ZrSiTe (P4/nmm) was studied in rev-vdW-DF2, where its volume equals 22 Å^3/atom. Experimentally, ZrSiTe (P4/nmm) has a volume of 21.58 Å³/atom (diffraction).
GeSiTi (Cmcm, no. 63) was studied in DFT (r2SCAN), where its volume equals 15 Å^3/atom.
AsPPt (P213, no. 198) was studied in DFT (r2SCAN), where its volume equals 17 Å^3/atom.
Ba2HfO4 (I4/mmm, no. 139) was studied in hybrid DFT (HSE06), where its volume equals 17 Å^3/atom.
BiSnSbO6 (P312) was studied in hybrid DFT (HSE06), where its volume equals 14 Å^3/atom.
Pb4HgTe5 (P3m1) was studied in r2SCAN+rVV10, where its volume equals 35 Å^3/atom.
O4SnTi (I-4m2, no. 119) was studied in DFT (r2SCAN), where its volume equals 13 Å^3/atom.
Ca6N2SeSi (P4/mmm, no. 123) was studied in hybrid DFT (HSE06), where its volume equals 22 Å^3/atom.
Within r2SCAN+U, wolframite-type FeVO4 (P2/c) is found to have a volume of 10 Å^3/atom. Measurements on FeVO4 (Cmcm) find a volume of 11.86 Å³/atom (diffraction).
Within DFT (r2SCAN), H3Li3Ni (P4/mmm, no. 123) is found to have a volume of 8 Å^3/atom.
Within DFT (r2SCAN), Cu2P5Si3 (I-4m2, no. 119) is found to have a volume of 18 Å^3/atom.
AuGeSc2Te5 (P2/m, no. 10) (no spin) was studied in r2SCAN+rVV10, where its volume equals 31 Å^3/atom.